DFT results

| Compound | Symmetry | System | measured | Theory | Longitudinal acoustic velocity (polycrystalline average) [km/s] | Transverse elastic wave velocity in the polycrystal [km/s] | Debye temperature ΘD from the average sound velocity [K] |
|---|---|---|---|---|---|---|---|
| LaAl2 | Fd-3m | lattice parameters set to CaAl2 values | unstrained LaAl2 (Fd-3m): Debye temperature = 352 K (calorimetric, low-temperature heat capacity) | PET-OMAD-S (machine-learned potential) | 4.691 | 2.478 | 299.4 |